{"formula": "rhombohedral PdPt3 intermetallic", "sg": "#166", "case": "on the lattice of PdNi3", "xc": "WC", "mean density of states in a window of roughly ±0.2 eV centred on EF [states/eV per atom]": 1.178, "avg. Fermi velocity vF [10⁵ m/s]": 5.302}
{"formula": "tetragonal RuPd intermetallic", "sg": "#123", "xc": "PW91", "mean density of states in a window of roughly ±0.2 eV centred on EF [states/eV per atom]": 1.556, "avg. Fermi velocity vF [10⁵ m/s]": 3.898}
{"formula": "GeSiCSn", "sg": "Pmn21", "case": "-3% uniaxial strain along [100]", "xc": "LDA", "mean density of states in a window of roughly ±0.2 eV centred on EF [states/eV per atom]": 0.292}
{"formula": "beta-FeB", "sg": "Pnma", "case": "+2.4% biaxial strain in the (001) plane", "measured": "unstrained FeB (Pnma): ordered moment = 1.1 μB (for Fe, 4 K, magnetisation)", "xc": "GGA-PBE", "mean density of states in a window of roughly ±0.2 eV centred on EF [states/eV per atom]": 0.801, "DOS spin polarization near EF [%]": -69.20, "highest spin magnetic moment among all atomic sites [μB]": 1.267, "average in-plane normal stress (+ tensile, − compressive) [GPa]": 11.39}
{"formula": "trigonal SnPtTe4 (tin platinum telluride)", "sg": "#164", "xc": "PBE+D3(BJ)", "mean density of states in a window of roughly ±0.2 eV centred on EF [states/eV per atom]": 0.467}
{"formula": "SeTeZr", "case": "atomically thin sheet", "xc": "GGA-PBEsol", "mean density of states in a window of roughly ±0.2 eV centred on EF [states/eV per atom]": 0.224}
{"formula": "Cu2In5", "sg": "I4/mmm", "case": "at 6 GPa", "xc": "GGA-PBE", "mean density of states in a window of roughly ±0.2 eV centred on EF [states/eV per atom]": 0.418}
{"formula": "trigonal VMoN2 (vanadium molybdenum nitride)", "sg": "#164", "xc": "GGA-PBEsol", "mean density of states in a window of roughly ±0.2 eV centred on EF [states/eV per atom]": 0.467, "avg. Fermi velocity vF [10⁵ m/s]": 5.002}
{"formula": "tetragonal CCrHfN", "sg": "#123", "xc": "LDA", "mean density of states in a window of roughly ±0.2 eV centred on EF [states/eV per atom]": 0.667, "avg. Fermi velocity vF [10⁵ m/s]": 3.091, "DOS spin polarization near EF [%]": 44.54, "highest spin magnetic moment among all atomic sites [μB]": 1.767}
{"formula": "MnAl", "sg": "Pm-3m", "measured": "MnAl (τ, P4/mmm): ordered moment = 1.94 μB (for Mn)", "xc": "GGA-PBE", "mean density of states in a window of roughly ±0.2 eV centred on EF [states/eV per atom]": 0.999, "avg. Fermi velocity vF [10⁵ m/s]": 2.692, "DOS spin polarization near EF [%]": -83.24, "highest spin magnetic moment among all atomic sites [μB]": 1.859}
{"formula": "trigonal Sc2YN3 (scandium yttrium nitride)", "sg": "#164", "case": "on the lattice of Sc2InN3", "xc": "TPSS", "mean density of states in a window of roughly ±0.2 eV centred on EF [states/eV per atom]": 0.028}
{"formula": "Ce2InO2", "sg": "I4/mmm", "xc": "SCAN", "mean density of states in a window of roughly ±0.2 eV centred on EF [states/eV per atom]": 1.267}
{"formula": "ScTi3N4", "sg": "Pm-3m", "xc": "rSCAN", "mean density of states in a window of roughly ±0.2 eV centred on EF [states/eV per atom]": 0.384}
{"formula": "monoclinic Ru2Ni2CuAl5 intermetallic", "sg": "#10", "case": "-2.4% uniaxial strain along [001]", "xc": "revTPSS", "mean density of states in a window of roughly ±0.2 eV centred on EF [states/eV per atom]": 0.352}
{"formula": "HfTiV2Si4", "sg": "Pm", "case": "+4.5% shear strain between [100] and [010]", "xc": "GGA-PBE", "mean density of states in a window of roughly ±0.2 eV centred on EF [states/eV per atom]": 0.641}
{"formula": "trigonal W2MoTaN4 (tungsten molybdenum tantalum nitride)", "sg": "#156", "case": "-2.4% uniaxial strain along [1-100]", "xc": "GGA-PBE", "mean density of states in a window of roughly ±0.2 eV centred on EF [states/eV per atom]": 0.311, "strain energy Es [meV atom⁻¹]": 10.06, "σ_uniaxial (tensile > 0) [GPa]": -13.49}
{"formula": "orthorhombic AuAg2Sn3 intermetallic", "sg": "#42", "case": "-3% uniaxial strain along [100], other dimensions held", "xc": "PBE+D3(BJ)", "mean density of states in a window of roughly ±0.2 eV centred on EF [states/eV per atom]": 0.339, "strain energy Es [meV atom⁻¹]": 8.324, "σ_uniaxial (tensile > 0) [GPa]": -4.282}
{"formula": "HfTaSn2S8", "case": "sheet, -0.75% biaxial strain in its plane", "xc": "GGA-PBEsol", "mean density of states in a window of roughly ±0.2 eV centred on EF [states/eV per atom]": 0.135, "strain energy Es [meV atom⁻¹]": 1.291, "avg. in-plane σ2D (tension > 0) [N/m]": -0.686}
{"formula": "NbSnS2Se2", "sg": "P3m1", "xc": "GGA-PBE", "mean density of states in a window of roughly ±0.2 eV centred on EF [states/eV per atom]": 0.404}
{"formula": "rhombohedral Cr2AlTaSe6 (chromium aluminum tantalum selenide)", "sg": "#146", "xc": "GGA-PBE", "mean density of states in a window of roughly ±0.2 eV centred on EF [states/eV per atom]": 0.382, "DOS spin polarization near EF [%]": -2.63, "highest spin magnetic moment among all atomic sites [μB]": 3.160}
{"formula": "tetragonal GeSiW", "sg": "#107", "xc": "PW91", "mean density of states in a window of roughly ±0.2 eV centred on EF [states/eV per atom]": 0.177, "avg. Fermi velocity vF [10⁵ m/s]": 4.739}
{"formula": "trigonal AuCuSn2 intermetallic", "sg": "#164", "case": "+2.4% uniaxial strain along [0001]", "xc": "GGA-PBE", "mean density of states in a window of roughly ±0.2 eV centred on EF [states/eV per atom]": 0.328, "avg. Fermi velocity vF [10⁵ m/s]": 11.54}
{"formula": "rhombohedral CHfNTi", "sg": "#160", "case": "on the lattice of HfZrCN", "xc": "GGA-PBEsol", "mean density of states in a window of roughly ±0.2 eV centred on EF [states/eV per atom]": 0.348, "avg. Fermi velocity vF [10⁵ m/s]": 5.771}
{"formula": "cubic IrSi (iridium silicide)", "sg": "#216", "case": "at 12 GPa", "xc": "WC", "mean density of states in a window of roughly ±0.2 eV centred on EF [states/eV per atom]": 0.344, "avg. Fermi velocity vF [10⁵ m/s]": 8.893}
{"formula": "tetragonal NaAgZnO2 (sodium silver zinc oxide)", "sg": "#107", "case": "at 7.5 GPa", "xc": "RPBE", "mean density of states in a window of roughly ±0.2 eV centred on EF [states/eV per atom]": 0.110}
{"formula": "orthorhombic SrAg2 intermetallic", "sg": "#74", "xc": "r²SCAN", "mean density of states in a window of roughly ±0.2 eV centred on EF [states/eV per atom]": 0.349}
{"formula": "tetragonal ordered CdSe0.5Te0.5", "sg": "#129", "case": "started as Pmn21", "xc": "LDA", "mean density of states in a window of roughly ±0.2 eV centred on EF [states/eV per atom]": 0.379}
{"formula": "antiperovskite Cu3NPd", "case": "-1.5% biaxial strain in the (110) plane", "xc": "GGA-PBE", "mean density of states in a window of roughly ±0.2 eV centred on EF [states/eV per atom]": 0.106, "strain energy Es [meV atom⁻¹]": 3.966, "average in-plane normal stress (+ tensile, − compressive) [GPa]": -3.529}
{"formula": "orthorhombic TiPdSi2 (titanium palladium silicide)", "sg": "#31", "case": "+1% uniaxial strain along [001]", "xc": "GGA-PBE", "mean density of states in a window of roughly ±0.2 eV centred on EF [states/eV per atom]": 0.413}
{"formula": "orthorhombic Fe2Co3PdNi2 intermetallic", "sg": "#25", "case": "+2.4% shear strain between [001] and [010]", "xc": "GGA-PBE", "mean density of states in a window of roughly ±0.2 eV centred on EF [states/eV per atom]": 0.780, "DOS spin polarization near EF [%]": -59.48, "highest spin magnetic moment among all atomic sites [μB]": 2.838, "strain energy Es [meV atom⁻¹]": 2.723, "σ_shear [GPa]": 3.087}
{"formula": "tetragonal Fe2PtPd intermetallic", "sg": "#123", "case": "-2% biaxial strain in the (100) plane", "xc": "r²SCAN", "mean density of states in a window of roughly ±0.2 eV centred on EF [states/eV per atom]": 0.558, "avg. Fermi velocity vF [10⁵ m/s]": 4.692, "DOS spin polarization near EF [%]": -57.05, "highest spin magnetic moment among all atomic sites [μB]": 3.171}
{"formula": "cubic Co", "sg": "#227", "measured": "Co (P63/mmc): shear modulus = 76.3 GPa; Co (hcp, P63/mmc): Young's modulus = 211 GPa", "xc": "GGA-PBE", "mean density of states in a window of roughly ±0.2 eV centred on EF [states/eV per atom]": 1.123, "DOS spin polarization near EF [%]": -73.85, "Hill-averaged shear modulus GH [GPa]": 81.55, "VRH-averaged elastic modulus E [GPa]": 213.7, "C11 [GPa]": 278.3, "C12 [GPa]": 142.4}